{"formula": "V2Al2O7", "sg": "C2/c", "xc": "HSE06", "calculated least direct gap [eV]": 2.58}
{"formula": "CdTl2CsF5", "sg": "Immm", "xc": "HSE06", "calculated least direct gap [eV]": 4.57, "calculated band gap with spin-orbit coupling [eV]": 4.42, "calculated least direct gap with spin-orbit coupling [eV]": 4.42}
{"formula": "PdAgNa2O4", "sg": "P2/m", "xc": "r²SCAN", "calculated least direct gap [eV]": 0.68}
{"formula": "Mn8O13F3", "sg": "P1", "xc": "HSE06", "calculated least direct gap [eV]": 0.12}
{"formula": "CrSeS", "sg": "P63mc", "xc": "HSE06", "calculated least direct gap [eV]": 0.76}
{"formula": "LiF", "sg": "Fm-3m", "xc": "HSE06", "calculated least direct gap [eV]": 11.67, "calculated band gap with spin-orbit coupling [eV]": 11.65, "lab value": "band gap 13.6 eV (direct, at zone centre), band gap 13.7 eV (single crystal, optical absorption)"}
{"formula": "YLa2Rb3Se6", "sg": "C2/m", "xc": "r2SCAN+rVV10", "calculated least direct gap [eV]": 2.74}
{"formula": "Sr3Te2O9", "sg": "P63/mmc", "xc": "HSE06", "calculated least direct gap [eV]": 4.30, "calculated band gap with spin-orbit coupling [eV]": 4.30, "calculated least direct gap with spin-orbit coupling [eV]": 4.30}
{"formula": "Pu3KCs4O12", "sg": "Immm", "xc": "HSE06", "calculated least direct gap [eV]": 2.21}
{"formula": "Gd2GeCl2", "sg": "P-3m1", "xc": "HSE06", "calculated least direct gap [eV]": 0.45}
{"formula": "Mo2YCsO8", "sg": "P2/c", "xc": "HSE06", "calculated least direct gap [eV]": 5.03, "calculated band gap with spin-orbit coupling [eV]": 5.03}
{"formula": "beta-MgMoO4", "sg": "C2/m", "xc": "GW (G0W0@r2SCAN)", "calculated least direct gap [eV]": 6.55, "quasiparticle weight at valence top": 0.76, "quasiparticle weight at conduction bottom": 0.80, "calculated band gap with spin-orbit coupling [eV]": 6.50, "calculated least direct gap with spin-orbit coupling [eV]": 6.54, "lab value": "optical gap 4.97 eV (the energy at which the edge's Urbach tails converge, from 100 to 500 K, by optical absorption, on a single crystal)"}
{"formula": "IrRbFr2F6", "sg": "Fm-3m", "xc": "HSE06", "calculated least direct gap [eV]": 4.58, "calculated band gap with spin-orbit coupling [eV]": 4.08, "calculated least direct gap with spin-orbit coupling [eV]": 4.13}
{"formula": "CoAcSeO6", "sg": "P312", "xc": "HSE06", "calculated least direct gap [eV]": 4.31, "calculated band gap with spin-orbit coupling [eV]": 4.15}
{"formula": "In2CdPo4", "sg": "I-4", "xc": "HSE06", "calculated least direct gap [eV]": 0.55, "calculated band gap with spin-orbit coupling [eV]": 0.00}
{"formula": "CdMgS2", "sg": "Pna21", "xc": "HSE06", "calculated least direct gap [eV]": 3.32, "calculated band gap with spin-orbit coupling [eV]": 3.30}
{"formula": "GaPbSbO6", "sg": "P-31c", "xc": "HSE06", "calculated least direct gap [eV]": 1.52, "calculated band gap with spin-orbit coupling [eV]": 1.50, "calculated least direct gap with spin-orbit coupling [eV]": 1.55}
{"formula": "BiNaSi2O6", "sg": "C2/c", "xc": "HSE06", "calculated least direct gap [eV]": 5.11, "calculated band gap with spin-orbit coupling [eV]": 4.65, "calculated least direct gap with spin-orbit coupling [eV]": 4.65}
{"formula": "orthorhombic TcF6", "xc": "HSE06", "calculated least direct gap [eV]": 1.79}
{"formula": "Ga2MgF6", "sg": "C2/c", "xc": "HSE06", "calculated least direct gap [eV]": 5.48, "calculated band gap with spin-orbit coupling [eV]": 5.46}
{"formula": "K3La2ScS6", "sg": "C2/m", "xc": "HSE06", "calculated least direct gap [eV]": 3.50, "calculated band gap with spin-orbit coupling [eV]": 3.23}
{"formula": "GaLiSiO4", "sg": "Pna21", "xc": "HSE06", "calculated least direct gap [eV]": 6.25, "calculated band gap with spin-orbit coupling [eV]": 6.22}
{"formula": "Co3BiO8", "sg": "P21", "xc": "HSE06", "calculated least direct gap [eV]": 2.09, "calculated band gap with spin-orbit coupling [eV]": 2.02}
{"formula": "BiKCl6", "sg": "P1", "xc": "HSE06", "calculated least direct gap [eV]": 3.09, "calculated band gap with spin-orbit coupling [eV]": 2.81, "calculated least direct gap with spin-orbit coupling [eV]": 2.94}
{"formula": "RaCdP2O7", "sg": "P-1", "xc": "r²SCAN", "calculated least direct gap [eV]": 4.44, "calculated band gap with spin-orbit coupling [eV]": 4.39}
{"formula": "Er4Si2O7S3", "sg": "I41/amd", "xc": "r²SCAN", "remark": "4f levels left out", "calculated least direct gap [eV]": 3.08}
{"formula": "NpTlH2Cl8", "sg": "P-1", "xc": "HSE06", "calculated least direct gap [eV]": 2.67}
{"formula": "TcSbO2F8", "sg": "P21/c", "xc": "HSE06", "calculated least direct gap [eV]": 5.02, "calculated band gap with spin-orbit coupling [eV]": 4.99, "calculated least direct gap with spin-orbit coupling [eV]": 4.99}
{"formula": "BaCd2As2S6", "sg": "Cmce", "xc": "HSE06", "calculated least direct gap [eV]": 2.51, "calculated band gap with spin-orbit coupling [eV]": 2.43}
{"formula": "Li2AgAlF6", "sg": "R3", "xc": "HSE06", "calculated least direct gap [eV]": 5.46, "calculated band gap with spin-orbit coupling [eV]": 5.30}
{"formula": "MgCr3(SO4)6", "sg": "P1", "xc": "r2SCAN+U", "calculated least direct gap [eV]": 0.21}
{"formula": "MgCsCl3", "sg": "P63/mmc", "xc": "HSE06", "calculated least direct gap [eV]": 6.80, "calculated band gap with spin-orbit coupling [eV]": 6.80, "lab value": "band gap 8.5 eV"}